Simulation summary

When YScGaN3 (space group P3m1, No. 156) (+2% uniaxial strain along [11-20]) is calculated with HSE06, the calculated electronic band gap is 1.85 eV.
We ran LDA on MgGeO2 (space group C2/m, No. 12) (remark: doubtful: it relaxed to a cell whose proportions differ from the given one's by over 8%) and found that its calculated minimum direct band gap is 2.197 eV.
Experiment gives LiNbO3 (R-3c) a volume of 10.29 Å³/atom (diffraction). We ran PBE on paraelectric lithium niobate (space group R-3c, No. 167) and found that its volume per atom is 11.0 Å^3/atom.
We ran PW91 on Li2TaNbO6 (space group C2/m, No. 12) (remark: doubtful: it includes the strain energy of another functional's geometry) and found that its energy difference ΔE with respect to the C2 ordered configuration is -0.723 meV per atom.
We ran r2SCAN on Y3NiAlS7 (space group P6_3, No. 173) (spins ferromagnetic) and found that its maximum site-projected spin moment is 1.350 Bohr magnetons.
We ran PBE on a two-dimensional (2D) nanosheet of HfSn2SSe5 (-0.5% uniaxial strain along a shortest lattice vector) and found that its calculated electronic band gap is 0.26 eV.
We ran r2SCAN on ω-niobium and found that its N(E) within ~0.2 eV of EF is 0.881 states/eV per atom and its average vF is 4.996 10⁵ m/s.
When PbHf2SiO8 (space group P2, No. 3) (on the lattice of SnHf2SiO8) is calculated with MS2 (remark: doubtful), the orientationally averaged effective hole mass (harmonic average) is 1.657 m₀.
When Nb4VC2N3 (space group Cm, No. 8) (-3% biaxial strain in the (001) plane, other dimensions held) is calculated with PBEsol, the calculated electronic band gap is 0.00 eV.
We ran PBE on ordered Ta0.5Nb0.5N (space group P-6m2, No. 187) (-2% biaxial strain in the (0001) plane) and found that its out-of-plane strain normal to (0001) is 1.048 %.
Experiment gives unstrained Ge2Sb2Te5 (hexagonal, P-3m1) an optical gap of 0.5 eV. We ran PBE0@PBE on trigonal GST (+2% uniaxial strain along [1-100], other dimensions held) and found that its calculated minimum direct band gap is 1.024 eV.
We ran HSE06 on PZT 50/50 (Pb2ZrTiO6) (space group I4mm, No. 107) and found that its calculated minimum direct band gap is 3.806 eV.
We ran PET-OMAD-S (machine-learned potential) on W2Si3C5 (space group I-4m2, No. 119) (-2% biaxial strain in the (001) plane) and found that its volume per atom is 11.1 Å^3/atom.
We ran PBEsol on AlBN2 (space group P3m1, No. 156) (+3% biaxial strain in the (0001) plane) and found that its effective mass of electrons is 0.88 m₀.
When a two-dimensional (2D) nanosheet of ordered W0.5Mo0.5Se2 (-1.6% biaxial strain in its plane) is calculated with GFN1-xTB (tight binding), the orientationally averaged effective hole mass (harmonic average) is 0.994 m₀, the E_strain is 5.662 meV per atom and the average in-plane stress (tensile positive) is -1.837 N/m.
We ran PBEsol on EuAu2Sn (space group Fm-3m) (remark: doubtful) and found that its N(E) within ~0.2 eV of EF is 1.045 states/eV per atom and its spin polarization near the Fermi level is 65.88 %.
When CdHgSn2S4 (space group P3m1, No. 156) is calculated with optB88-vdW, the N(E) within ~0.2 eV of EF is 0.181 states/eV per atom.
When ordered Hf0.25Ti0.75O2 (space group Cmmm, No. 65) (-1.5% biaxial strain in the (100) plane) is calculated with GLLB-SC, the orientationally averaged effective hole mass (harmonic average) is 2.313 m₀.
We ran PBE on KCoNiIn9 (space group P-6m2) (+1.2% biaxial strain in the (10-10) plane) and found that its E_strain is 1.550 meV per atom and its half-trace of the in-plane stress tensor (compression negative) is 0.880 GPa.
When BaCaTi2O6 (space group Imm2, No. 44) is calculated with PBE (remark: doubtful), the largest Ti–ligand distance in the first coordination shell is 2.209 Å.
We ran LDA on PdPtGeSi (space group Pm) (-2.4% uniaxial strain along [001]) and found that its N(E) within ~0.4 eV of EF is 0.273 states/eV per atom.
We ran PBE on Hf2VMoN4 (space group P4mm, No. 99) (remark: not the ground state) and found that its N(E) within ~0.2 eV of EF is 0.591 states/eV per atom, its spin polarization near the Fermi level is 15.35 % and its maximum site-projected spin moment is 1.295 Bohr magnetons.
We ran LDA on ZrVSe4 (space group Pc, No. 7) (+0.8% biaxial strain in the (001) plane) and found that its volume per atom is 20.9 Å^3/atom.
We ran PBEsol on Ag2InScO4 (space group P-3m1, No. 164) and found that its calculated minimum direct band gap is 1.565 eV.